Task: estimate the CAM-B3LYP result for Ag$_2$RbS$_4$Sb [P3$_2$21, No. 154] (geometry optimized at the r²SCAN+rVV10 level).
Answer: calculated minimum direct band gap 4.51 eV

Task: estimate the B3LYP result for CsO$_8$Te$_3$Y [R$\bar{3}$, No. 148] (based on the r2SCAN crystal structure).
Answer: calculated minimum direct band gap 5.15 eV

Q: What does revPBE give for Li2MoO3(TeO3) [P21/c]?
A: The calculated minimum direct band gap is 3.11 eV.

Q: What does revPBE give for B$_3$KO$_9$Zn$_4$ [P2/c, No. 13]?
A: The calculated minimum direct band gap is 2.93 eV.

Q: What does vdW-DF2 give for common salt (NaCl)?
A: The calculated minimum direct band gap is 4.87 eV.
In experiments on NaCl (Fm-3m), the band gap is 8.5 eV.

Task: estimate the revTPSS result for GaBr3 [P21/c] (remark: it relaxed far from the starting structure).
Answer: calculated minimum direct band gap 4.01 eV

Q: What does r²SCAN0 give for NaCl-type cerium(III) nitride?
A: The calculated minimum direct band gap is 1.64 eV.

Q: What does DFT (PBE) give for mullite-type Bi$_2$Ga$_4$O$_9$?
A: The calculated minimum direct band gap is 2.97 eV.
Experimentally, Bi2Ga4O9 (Pbam) has a band gap of 2.75 eV (powder).

Q: What does DD-RSH-CAM with spin-orbit coupling give for calcite-type gallium orthoborate [R$\bar{3}$c, No. 167] (based on the r2SCAN crystal structure)?
A: The calculated minimum direct band gap is 7.99 eV.

Task: estimate the B3LYP result for paraelectric antimony sulphoiodide (remark: it relaxed far from the starting structure).
Answer: calculated minimum direct band gap 2.99 eV
In experiments on it, the smallest direct gap is 1.88 eV (paraelectric, along c, 298 K, E parallel to c, absorption edge).

Q: What does PBE0 give for Cs$_2$Se$_8$Sn$_3$Zn [P2$_1$2$_1$2$_1$, No. 19] (geometry optimized at the r²SCAN+rVV10 level) (remark: it relaxed far from the starting structure)?
A: The calculated minimum direct band gap is 2.67 eV.
Measurements on Cs2Se8Sn3Zn (P212121) find a band gap of 2.12 eV (orthorhombic).

Task: estimate the HISS result for triclinic CuWO4 [P-1] (on the r2SCAN structure).
Answer: calculated minimum direct band gap 4.54 eV

Task: estimate the PBE0 result for Ba$_2$InSbSe$_5$ [Cmc2$_1$, No. 36] (geometry optimized at the r²SCAN+rVV10 level).
Answer: calculated minimum direct band gap 2.65 eV

Q: What does evGW0 give for Au$_2$K$_2$S$_4$Sn [P$\bar{1}$, No. 2] (geometry optimized at the r²SCAN+rVV10 level)?
A: The calculated minimum direct band gap is 3.68 eV.

Q: What does r2SCAN meta-GGA give for BaSrTi2O6 [Fm-3m]?
A: The calculated minimum direct band gap is 2.20 eV.
Measurements on BaSrTi2O6 (alloy, Pm-3m) find a smallest direct gap of 3.96 eV (film, optical transmittance).

Q: What does r²SCAN0 give for Ba$_3$Bi$_2$O$_9$Te [P$\bar{3}$c1, No. 165]?
A: The calculated minimum direct band gap is 4.21 eV.

Q: What does HSE06+D3 give for AlO$_8$Te$_2$V [P2$_1$/c, No. 14]?
A: The calculated minimum direct band gap is 4.03 eV.
In the lab, it shows a band gap of 2.9 eV (UV-vis diffuse reflectance).

Task: estimate the B3LYP result for thorium oxide telluride (ThOTe) [P4/nmm, No. 129] (remark: it relaxed far from the starting structure).
Answer: calculated minimum direct band gap 2.17 eV
In the lab, it shows an optical gap of 1.45 eV (at an unstated temperature, by optical absorption, on a single crystal).

Task: estimate the G0W0@HSE06 result for NaO$_{10}$Te$_4$Y [P4$_2$/nbc, No. 133] (based on the r2SCAN crystal structure).
Answer: calculated minimum direct band gap 5.69 eV

Task: estimate the HISS result for ZnAs2 [P21/c] (on the r2SCAN structure).
Answer: calculated minimum direct band gap 1.17 eV
In the lab, it shows a band gap of 1.05 eV (a direct gap, at an unstated temperature, from exciton absorption spectra).

Q: What does PBEsol-1/2 give for K$_2$S$_5$Sn$_2$ [C2/c, No. 15] (geometry optimized at the r²SCAN+rVV10 level)?
A: The calculated minimum direct band gap is 2.56 eV.

Q: What does revTPSS give for zinc selenite (ZnSeO$_3$) [Pbca, No. 61]?
A: The calculated minimum direct band gap is 4.19 eV.

Q: What does DFT (PBE) give for beryllium hexaaluminate (BeAl$_6$O$_{10}$) [P2$_1$/c, No. 14]?
A: The calculated minimum direct band gap is 5.21 eV.

Task: estimate the HSE06 hybrid DFT result for monoclinic germanium monophosphide (remark: it relaxed far from the starting structure).
Answer: calculated minimum direct band gap 2.11 eV
As measured, it has a band gap of 0.9 eV.

Q: What does HSEsol give for Y-211 (Y-211)?
A: The calculated minimum direct band gap is 3.71 eV.

Task: estimate the HSEsol result for yttrium monoaluminate (YAlO$_3$) [Pnma, No. 62].
Answer: calculated minimum direct band gap 7.44 eV

Q: What does HSE06+D3 give for rock-salt rubidium chloride?
A: The calculated minimum direct band gap is 6.42 eV.
When it is measured, the band gap is 8.2 eV (rocksalt, 80 K, direct, Γ15(3/2)-Γ1 interband threshold, optical absorption).

Q: What does PBE0 give for β-potassium tetrahydridoborate?
A: The calculated minimum direct band gap is 8.18 eV.

Q: What does DD-r²SCANH with spin-orbit coupling give for CsCuS6 [P-1] (on the r2SCAN+rVV10 structure)?
A: The calculated minimum direct band gap is 2.44 eV.
As measured, it has a band gap of 2.2 eV.

Q: What does HSEsol give for chromium tetraphosphide (CrP$_4$) [C2/c, No. 15]?
A: The calculated minimum direct band gap is 1.12 eV.

Q: What does HSE06, corrected for spin-orbit coupling give for CuAlTe2 [I-42d]?
A: The calculated minimum direct band gap is 2.02 eV.
As measured, CuAlTe2 (I-42d) has a band gap of 2.06 eV.

Q: What does PBE0 give for kotoite (trimagnesium diborate)?
A: The calculated minimum direct band gap is 8.36 eV.